Within DFT-PBEsol, CuNb3 in Pm-3n is found to have a density of states within about 0.2 eV of the Fermi level of 1.338 states/eV per atom, a shear modulus (Hill average) of 73.98 GPa, a Young's modulus (Hill average) of 195.7 GPa, an elastic constant C11 of 332.6 GPa, an elastic constant C12 of 109.9 GPa and an elastic constant C44 of 55.93 GPa. Within DFT-HSE06, Al2Pt2Ir in P-3m1 is found to have an elastic constant C33 of 324.8 GPa, an elastic constant C44 of 87.84 GPa, a Poisson's ratio (Hill average) of 0.306, a longitudinal speed of sound in a polycrystal of 4.820 km/s, a transverse speed of sound in a polycrystal of 2.549 km/s and an elastic Debye temperature of 343.9 K. Within rev-vdW-DF2, 2H-WTe2 in P63/mmc (-1% uniaxial deformation along [0001]) is found to have an energy relative to the unstrained cell of 0.424 meV/atom and a uniaxial stress, positive in tension of -0.499 GPa. Within DFT-HSE06, RbGeO6I in P312 is found to have a volume of 15.7 Å³/atom. Within DFT-r2SCAN, ZnMgSeTe in Cc (remark: without LO-TO splitting) is found to have a highest zone-center phonon frequency of 288 cm-1. AuRhSc2 in P4/mmm was studied in DFT-PBEsol, where its formation energy equals -0.89 eV/atom. RuTi2B2 in P4/mbm was studied in DFT-PBEsol (remark: doubtful), where its resistivity from phonons at 300 K (in the basal plane) equals 40.42 μΩ cm, its resistivity from phonons at 300 K (along c) equals 15.57 μΩ cm, its electron-phonon coupling constant λ equals 0.142 and its electrons' mean free path at 300 K equals 20.61 nm. Zn4As2IBr in I-4 (+0.8% (100) biaxial strain) was studied in DFT-r2SCAN, where its static dielectric constant equals 16.5. Within DD-r2SCANH, Sb2S2Te in R-3m (-1.5% biaxial strain in the (0001) plane) is found to have a calculated band gap of 1.17 eV. AgSr2LiAs2 in P-6m2 was studied in DFT-r2SCAN, where its density equals 4.991 g/cm³, its mean distance to the nearest neighbour equals 2.845 Å, its lattice constant a equals 4.516 Å, its lattice constant c equals 8.287 Å and its mean distance from the As site to its 3 nearest neighbours equals 2.607 Å. Within DFT (LDA), CaRb2Cl2I2 in I4/mmm is found to have a hole mass (harmonic mean over directions) of 1.200 m_e, a shear modulus (Hill average) of 9.54 GPa, a Young's modulus (Hill average) of 24.89 GPa, an elastic constant C11 of 51.88 GPa and an elastic constant C12 of 11.66 GPa. Within r2SCAN+rVV10+SOC, LuBa2PO6 in Fm-3m (-0.8% (001) biaxial strain) is found to have a volume of 12.4 Å³/atom. GaRh2CaSi in I4mm was studied in DFT-PBEsol, where its elastic constant C33 equals 168.4 GPa, its elastic constant C44 equals 54.76 GPa, its Drude plasma energy (mean over directions) equals 4.588 eV, its Drude plasma energy (in the basal plane) equals 4.126 eV, its Drude plasma energy (along c) equals 5.394 eV and its resistivity times mean free path, ρλ (mean over directions) equals 14.06 10⁻¹⁶ Ω m². Within DFT-r2SCAN, AgBC4N4 in P-43m is found to have a static dielectric constant of 3.1. Measurements on unstrained HfO2 (P21/c) find a volume of 11.53 Å³/atom (diffraction). Within DFT-r2SCAN, ferroelectric orthorhombic HfO2 (-4.5% uniaxial deformation along [001]) is found to have a volume of 10.7 Å³/atom. AgAuCdGeTe4 in I-4 was studied in DFT (LDA), where its lowest optical phonon at the zone centre (negative if imaginary) equals 14.40 cm⁻¹. Within rVV10, AlSeH in P1 is found to have a volume of 21.5 Å³/atom. FeZr3O in Pm-3m was studied in PET-OMat-S (machine-learned potential) (remark: not the ground state), where its lowest optical phonon at the zone centre (negative if imaginary) equals 136.4 cm⁻¹. PtNa2 in Fm-3m was studied in PBE0, where its calculated smallest direct gap equals 1.852 eV. Within SevenNet-l3i5 (machine-learned potential), LiYS2 in I41/amd (-0.8% biaxial strain in the (001) plane) is found to have a volume of 20.6 Å³/atom. Within OFR2, InGa4AsBi4 in R3m (at the lattice parameters of InGa4AsSb4) is found to have a density of states within about 0.2 eV of the Fermi level of 0.099 states/eV per atom. Within DFT-HSE06, Al2GeTe in I-42d is found to have a calculated band gap of 1.63 eV. Ag2CdSiSSe3 in Cm (+2% biaxial strain in the (001) plane, other dimensions held) was studied in DFT-PBEsol, where its lowest optical phonon at the zone centre (negative if imaginary) equals 33.69 cm⁻¹. In2SbAs in P-4m2 was studied in DFT-PBEsol (remark: without LO-TO splitting), where its highest zone-center phonon frequency equals 201 cm-1.